Computed values

WSnO5 (space group I4mm), pressurized to 20 GPa by HSE06@PBE → computed band gap 1.69 eV
InB2P3 (space group R3), ε_biax = +1% in the (11-20) plane by HSE06@PBE → computed band gap 1.06 eV
NaCl-type CsF by PW91 → Poisson's ratio (Hill average) 0.301, longitudinal speed of sound in a polycrystal 2.978 km/s, transverse speed of sound in a polycrystal 1.587 km/s, elastic Debye temperature 174.4 K; vs measured: Poisson's ratio = 0.318 (Voigt-Reuss-Hill average of Haussühl's measured elastic constants), Debye temperature = 245 K (from measurements near half the Debye temperature)
In2PAs (space group P3m1), -1.5% axial strain in the [0001] direction by DFT-PBEsol → lowest optical phonon at the zone centre (negative if imaginary) 41.95 cm⁻¹
Sb4S3Te3 (space group C2/m), ε_biax = +1% in the (001) plane by PBE+D3(BJ) → longest distance from Sb to its first shell of neighbours 3.060 Å, strain normal to the (001) plane -0.737 %
TiGeSi2O8 (space group Immm), ε_biax = -2% in the (100) plane by MACE-MPA-0 (machine-learned potential) → volume 8.8 Å³ per atom
Ta2O5 (space group Cmmm) by PET-OMat-S+D3(BJ) (machine-learned potential) → volume 14.0 Å³ per atom; vs measured: Ta2O5 (Pmmm): volume = 12.73 Å³/atom (diffraction)
CuAl (space group P-6m2) by EAM (force field) (remark: doubtful: it relaxed to a cell whose proportions differ from the given one's by over 8%) → volume 14.3 Å³ per atom; vs measured: CuAl (C2/m): volume = 14.03 Å³/atom (diffraction)
W2VHfSi4 (space group Pmm2) by PET-OMat-S (machine-learned potential) (remark: without LO-TO splitting) → highest zone-center phonon 416 cm⁻¹
wurtzite InP (space group P63mc), +1.2% axial strain in the [0001] direction by Vashishta (force field) → energy relative to the unstrained cell 1.205 meV/atom, uniaxial stress, positive in tension 1.279 GPa
monoclinic ZrO2 (space group P21/c), -1.5% biaxial strain in the (001) plane by vdW-DF-cx (remark: doubtful) → hole mass (harmonic mean over directions) 2.916 m_e
2H-NbLiS2 (space group P63/mmc), pressurized to 2 GPa by TPSS → computed smallest direct gap 1.609 eV
Sn2Sc2Ca (space group P4mm) by DFT-HSE06 (remark: doubtful: the step to a band edge, which was taken from another method's bands, may not hold here) → computed band gap 0.54 eV
TaNbMo2Ni12 (space group Pmm2) by DFT (LDA) → longest distance from Ta to its first shell of neighbours 2.567 Å
Nb2LiO5 (space group Pnma) by DFT-r2SCAN → density 4.222 g/cm³, mean distance to the nearest neighbour 1.886 Å, lattice constant a 7.699 Å, lattice constant b 7.160 Å, lattice constant c 7.784 Å, mean distance from the Nb site to its first shell of neighbours 1.871 Å
W2NbGe3Si3 (space group I4mm), ε_biax = -2% in the (100) plane by PET-OMAD-S (machine-learned potential) → energy relative to the unstrained cell 14.43 meV/atom, mean in-plane stress, positive in tension -8.322 GPa
BaTeO3 (space group P21/m) by DFT-PBEsol → lowest optical phonon at the zone centre (negative if imaginary) 39.87 cm⁻¹, mean electronic relative permittivity 4.179, long-wavelength refractive index (mean over directions) 2.044
Li2TaAsO6 (space group R3) by DFT-PBE → electron effective mass 0.72 electron masses
α-WB (space group I41/amd) by DFT (LDA) → lattice constant a 3.101 Å, lattice constant c 16.78 Å, density 16.03 g/cm³, mean distance to the nearest neighbour 2.083 Å, shortest distance from B to its first shell of neighbours 1.868 Å, longest distance from B to its first shell of neighbours 1.868 Å; vs measured: a = 3.115, c = 16.93 Å (α, MoB type), density = 15.6 g/cm³ (ceramic, spark-plasma-sintered)
GaInPAs (space group I212121), -1.5% axial strain in the [010] direction by DFT-PBE → energy relative to the unstrained cell 1.072 meV/atom, uniaxial stress, positive in tension -0.903 GPa
CuI2 (space group P42/nmc) by r2SCAN+D3(BJ) → elastic constant C33 20.73 GPa, elastic constant C44 9.32 GPa, Poisson's ratio (Hill average) 0.339
Zn2HgBeTe4 (space group Pm), ε_biax = +4.5% in the (001) plane by MACE-MPA-0 (machine-learned potential) → volume 31.2 Å³ per atom
RuSr2O2S2 (space group Imm2) by DFT-PBE → formation energy -1.54 eV per atom
MoSnS3Se (space group P3m1) by rev-vdW-DF2 → volume 21.1 Å³ per atom
GaInSe2, 2D slab by DFT (LDA) (remark: doubtful) → ionization energy 6.14 eV
B3P2As (space group I-4m2), +0.5% axial strain in the [100] direction by r2SCAN+D3(BJ) → computed smallest direct gap 1.208 eV
PtNi (space group R-3m), ε_biax = +2% in the (0001) plane by DFT-PBE → density of states within about 0.2 eV of the Fermi level 1.497 states/eV per atom, mean Fermi velocity 3.133 10⁵ m/s, spin polarisation near the Fermi level -65.25 %, largest spin moment on one atom 0.789 μB, mean in-plane stress, positive in tension 7.285 GPa; vs measured: unstrained Ni0.5Pt0.5 (alloy, Fm-3m): ordered moment = 0.28 μB (for Ni, magnetic diffuse neutron scattering)
ScInSi2O7 (space group C2), -1% biaxial strain in the (010) plane by DFT-PBEsol → volume 11.7 Å³ per atom
cooperite (PtS) by DFT-r2SCAN → lowest optical phonon at the zone centre (negative if imaginary) 108.0 cm⁻¹
TiPI (space group P3m1) by DFT-HSE06 → computed band gap 1.24 eV
NbZrSi2 (space group Pmmm), pressurized to 10 GPa by DFT-PBE → computed band gap 0.00 eV
MoSSe (space group P-6m2), -0.5% axial strain in the [0001] direction by PBE+D3(BJ) → volume 18.3 Å³ per atom